DFT results

Q: What does HSE06 give for K3Na6As2P (Immm)?
A: The min. optical phonon freq. at Γ (imag. as negative) is 51.45 cm⁻¹.

Q: What does PET-OMat-S (machine-learned potential) give for ScZr2MgN (P4/mmm) ((001) biaxial strain, ε = +2.4%) (remark: without LO-TO splitting)?
A: The highest Γ-point phonon frequency is 524 cm⁻¹.

Q: What does PET-OMat-S (machine-learned potential) give for YSc2AlN4 (Cmmm) (+3.6% biaxial strain parallel to (010), zero out-of-plane strain)?
A: The total energy per atom referenced to zero strain is 36.82 meV/atom and the average in-plane stress (tensile positive) is 12.68 GPa.

Q: What does HSE06 give for Hf2VC2 (R-3m)?
A: The atomic volume is 13 Å^3/atom.

Task: estimate the MACE-MPA-0 (machine-learned potential) result for PdInSb (Fmmm).
Answer: VRH shear modulus G 19.75 GPa, Hill Young's modulus E_H 54.70 GPa, Hill-averaged Poisson ratio 0.384, v_L (polycrystal) 3.473 km s⁻¹, v_t (polycrystal) 1.505 km s⁻¹ and Θ_D (elastic) 181.3 K

Task: estimate the PBEsol result for Na4GaI5 (C2/m).
Answer: mean electronic dielectric constant ε_∞ 4.184 and n_∞ (orientational average) 2.046

Q: What does rVV10 give for ordered GaSn0.5Ge0.5Se (R3m)?
A: The atomic volume is 28 Å^3/atom.

Q: What does PET-OMat-S (machine-learned potential) give for AgGaSn2 (P4/mmm)?
A: The C44 is 12.84 GPa, the Hill-averaged Poisson ratio is 0.382, the v_L (polycrystal) is 3.057 km s⁻¹, the v_t (polycrystal) is 1.338 km s⁻¹ and the Θ_D (elastic) is 158.2 K.

Q: What does PBEsol give for KLaSe2 (P-3m1)?
A: The static dielectric constant κ is 13.

Q: What does PBEsol give for Li2CdGeBr6 (R3) (with the lattice vectors of Li2CdSnBr6)?
A: The static dielectric constant κ is 24.

Experiment gives Bi2S3 (Pnma) a = 11.322 Å (powder X-ray diffraction, on the paper's own axes). Experiment gives unstrained Bi2S3 (bismuthinite, stibnite type, Pnma) a density of 6.8081 g/cm³ (299 K, X-ray diffraction).
Q: What does r²SCAN+D3(BJ) give for bismuthinite (Bi2S3) (Pnma) (+0.75% biaxial strain in the (100) plane)?
A: The a is 11.28 Å, the cell parameter along the b axis is 4.012 Å, the unit-cell edge length c is 11.15 Å, the volumetric mass density is 6.765 g/cc, the mean nearest-neighbour distance is 2.650 Å and the minimum distance from S to its nearest neighbors is 2.600 Å.

Q: What does HSE06+BSE give for NaLiCdTiO4 (I-4) ((001) biaxial strain, ε = -3%)?
A: The E_B of the lowest-lying direct exciton is 0.753 eV, the lowest bright exciton energy is 4.448 eV and the refractive index at λ = 589 nm from the Bethe–Salpeter equation is 1.988.

Task: estimate the M06-SX result for B2NP (I-42d).
Answer: calculated min. direct gap 3.388 eV

Q: What does optPBE-vdW give for BaAgAuSe2 (Cmme)?
A: The atomic volume is 26 Å^3/atom.

Task: estimate the HSE06 result for Sc2AlN3 (I4/mmm).
Answer: calculated min. direct gap 1.465 eV

Q: What does r2SCAN give for ScAlPAs (R3m) ((11-20) biaxial strain, ε = +0.5%)?
A: The unit-cell edge length c is 40.95 Å, the volumetric mass density is 3.006 g/cc, the mean nearest-neighbour distance is 2.476 Å, the minimum distance from P to its nearest neighbors is 2.381 Å, the distance from P to its farthest first-shell neighbor is 2.583 Å and the perpendicular strain ε_⊥ along the (11-20) normal is -0.450 %.

Task: estimate the LDA result for Mg2La2CuAgP4 (Cm) (remark: doubtful: it includes the strain energy of another functional's geometry).
Answer: heat of formation -0.9 eV/atom

Task: estimate the PBEsol result for B6P (R-3m) (at 10 GPa).
Answer: atomic volume 8 Å^3/atom

Task: estimate the r2SCAN result for Pt3Ni2Au (P4/mmm) (at 10 GPa).
Answer: calculated E_gap 0.0 eV

Task: estimate the HSE06 result for RbSnH (Ama2) (with the lattice vectors of KSnH) (remark: without LO-TO splitting).
Answer: highest Γ-point phonon frequency 1589 cm⁻¹

Q: What does AM05 give for Ga7N2P2As3 (R3m)?
A: The calculated E_gap is 0.0 eV.

Task: estimate the HSE06 result for AgCNS (Pnnm) ((001) biaxial strain, ε = -1.5%).
Answer: distance from C to its farthest first-shell neighbor 1.158 Å and perpendicular strain ε_⊥ along the (001) normal 1.097 %

Task: estimate the r²SCAN+D3(BJ) result for CuAu-ordered CuAlSe2.
Answer: heat of formation -0.6 eV/atom

Task: estimate the TM result for CdGa3 (P4/mmm).
Answer: calculated E_gap 0.0 eV